Computed values

Q: What does rVV10 give for orthorhombic AgCuNi₂C₈N₈ (Amm2, No. 38) (remark: doubtful: two programs disagree under rVV10)?
A: The alloy formation enthalpy from the Cmcm parent compounds NiCuC₄N₄ and NiAgC₄N₄ is 11.25 meV per atom.

Task: estimate the HSE06 result for Nowotny–Juza ZnLiAs (at a pressure of 6 GPa).
Answer: theoretical lowest direct bandgap 2.099 eV
As measured, ZnLiAs (F-43m) at ambient pressure has a band gap of 1.51 eV (300 K, optical absorption edge).